DFT results

| compound | symmetry | system | experimental value | theory | remark | result |
|---|---|---|---|---|---|---|
| CuGaSeTe | I212121 | - | - | LDA | - | min. optical phonon freq. at Γ (imag. as negative) 59.23 cm^-1 |
| SnSSe | - | two-dimensional crystal | - | PET-MAD-S 1.6 (machine-learned potential) | - | min. optical phonon freq. at Γ (imag. as negative) 133.7 cm^-1 |
| PbGe3Se8 | Cmmm | - | - | PBEsol | - | min. optical phonon freq. at Γ (imag. as negative) -93.28 cm^-1 |
| Sn3ZrS4Se4 | P-3m1 | - | - | PET-OMAD-S+D3(BJ) (machine-learned potential) | - | min. optical phonon freq. at Γ (imag. as negative) 23.45 cm^-1 |
| PtAu | P-6m2 | +2.25% biaxial strain in the (0001) plane | - | PBE | - | min. optical phonon freq. at Γ (imag. as negative) 40.91 cm^-1 |
| pyrite-type PtP2 | Pa-3 | -1.5% biaxial strain in the (001) plane | - | PBEsol | - | min. optical phonon freq. at Γ (imag. as negative) 129.1 cm^-1; average high-frequency dielectric constant 18.15; directionally averaged long-wavelength refractive index 4.260 |
| LiHgP | F-43m | (111) biaxial strain, ε = +1% | - | PBE+D3(BJ) | - | min. optical phonon freq. at Γ (imag. as negative) 160.1 cm^-1 |
| GaBP2 | P-4m2 | - | - | r2SCAN | - | min. optical phonon freq. at Γ (imag. as negative) 176.8 cm^-1 |
| InGaAsBi | Pmm2 | - | - | PET-OMat-S (machine-learned potential) | - | min. optical phonon freq. at Γ (imag. as negative) 37.58 cm^-1 |
| ScGaO3 | Pm-3m | - | - | PBEsol | - | min. optical phonon freq. at Γ (imag. as negative) -298.1 cm^-1; average high-frequency dielectric constant 7.134; directionally averaged long-wavelength refractive index 2.671; refractive index difference ne − no 0.000 |
| Ag2CuHgAs2S6 | P1 | - | - | PET-OMat-S (machine-learned potential) | - | min. optical phonon freq. at Γ (imag. as negative) 25.00 cm^-1 |
| SiC7 | P-43m | - | - | PBE | - | min. optical phonon freq. at Γ (imag. as negative) 525.6 cm^-1; average high-frequency dielectric constant 6.509 |
| Li2TaNbO6 | P4/mmm | - | - | MACE-MPA-0 (machine-learned potential) | - | min. optical phonon freq. at Γ (imag. as negative) -250.9 cm^-1 |
| NaAgCl2 | R-3m | - | - | PBE | - | min. optical phonon freq. at Γ (imag. as negative) 69.08 cm^-1; average high-frequency dielectric constant 3.357; directionally averaged long-wavelength refractive index 1.832; refractive index difference ne − no -0.060 |
| galena (PbS) | Fm-3m | +4.5% uniaxial strain along [110], other dimensions held | - | PBE | - | min. optical phonon freq. at Γ (imag. as negative) -74.43 cm^-1 |
| Mg2AsI | R3m | under an applied pressure of 2 GPa | - | PBE | - | min. optical phonon freq. at Γ (imag. as negative) 40.65 cm^-1 |
| Al2CS | R3m | ε = +1% along [1-100], all other strain components zero | - | PBEsol | - | min. optical phonon freq. at Γ (imag. as negative) 143.4 cm^-1 |
| Ca2ScTaO6 | P4/mmm | - | - | PBEsol | - | min. optical phonon freq. at Γ (imag. as negative) -135.1 cm^-1 |
| rhenium(VI) oxide | P6322 | (0001) biaxial strain, ε = -1.5% | - | MACE-MPA-0 (machine-learned potential) | - | min. optical phonon freq. at Γ (imag. as negative) 185.3 cm^-1 |
| Ru2CoNiSi8 | P4mm | - | - | PET-OMat-S (machine-learned potential) | - | min. optical phonon freq. at Γ (imag. as negative) 93.82 cm^-1 |
| In2AlSb2As | P3m1 | - | - | PBE | - | min. optical phonon freq. at Γ (imag. as negative) 34.45 cm^-1 |
| CoTi2 | Fm-3m | - | - | optB88-vdW | - | min. optical phonon freq. at Γ (imag. as negative) 228.6 cm^-1 |
| zinc-blende GaSb | F-43m | +2.4% biaxial strain in the (110) plane, other dimensions held | - | LDA | - | min. optical phonon freq. at Γ (imag. as negative) 210.7 cm^-1 |
| GaAlN2 | Pm | - | Al0.5Ga0.5N (alloy, P63mc): electronic permittivity = 4.4 (film, in the basal plane, infrared ellipsometry) | PBE | - | min. optical phonon freq. at Γ (imag. as negative) 117.1 cm^-1; average high-frequency dielectric constant 5.157; directionally averaged long-wavelength refractive index 2.271 |
| PbCdSeTe | R3m | - | - | r2SCAN | - | min. optical phonon freq. at Γ (imag. as negative) 44.98 cm^-1 |
| GaAlNAs | P3m1 | cell parameters taken from GaAlNP | - | r2SCAN | doubtful: differences from other cells or methods may come from unequal k-meshes, smearings or other settings | min. optical phonon freq. at Γ (imag. as negative) 85.93 cm^-1 |
| NiSi2 | Fm-3m | -3% uniaxial strain along [001] | - | PBEsol | - | min. optical phonon freq. at Γ (imag. as negative) 309.5 cm^-1 |
| TiCoCuPt | P4mm | - | - | PET-OMat-S (machine-learned potential) | - | min. optical phonon freq. at Γ (imag. as negative) 121.9 cm^-1 |
| Pb2BiNbO6 | P4/mmm | - | - | SevenNet-0 (machine-learned potential) | - | min. optical phonon freq. at Γ (imag. as negative) -240.1 cm^-1 |
| Fe8CuNi3 | P-3m1 | - | - | SevenNet-0 (machine-learned potential) | - | min. optical phonon freq. at Γ (imag. as negative) 21.74 cm^-1 |
| CdMg4S3Se2 | R3m | - | - | PBEsol | - | min. optical phonon freq. at Γ (imag. as negative) 34.25 cm^-1; average high-frequency dielectric constant 4.786; directionally averaged long-wavelength refractive index 2.188; refractive index difference ne − no -0.007 |
| GaAlP2 | P-4m2 | - | - | PBEsol | - | min. optical phonon freq. at Γ (imag. as negative) 116.5 cm^-1; average high-frequency dielectric constant 9.466; directionally averaged long-wavelength refractive index 3.077 |